Computed values

crystal  symmetry  system  method  cell volume per atom [A^3/atom]  experiment
rhombohedral lead bismuth telluride (Pb$_3$Bi$_2$Te$_6$)  R$\bar{3}$m, no. 166  -  r2SCAN+rVV10  35  -
tetragonal rubidium silver oxide (RbAgO)  I4/mmm, no. 139  -  hybrid DFT (HSE06)  25  volume 23.74 Å³/atom (diffraction)
Ti7Nb8C16Sb  P-1  no spin  DFT (r2SCAN)  11  -
tetragonal BaZnPF  P4/nmm, no. 129  -  hybrid DFT (HSE06)  21  volume 20.42 Å³/atom (293 K, diffraction)
cubic barium bismuth oxide (Ba$_3$Bi$_4$O$_{12}$)  Im$\bar{3}$m, no. 229  -  DFT (r2SCAN)  17  -
orthorhombic lithium iron scandium oxide (Li$_2$FeScO$_4$)  Imma, no. 74  -  r2SCAN+U  10  -
ZnHf₂B₂  P6̄m2, hexagonal  -  DFT (r2SCAN)  14  -
FeCo4Ga  P3m1  -  DFT (r2SCAN)  11  -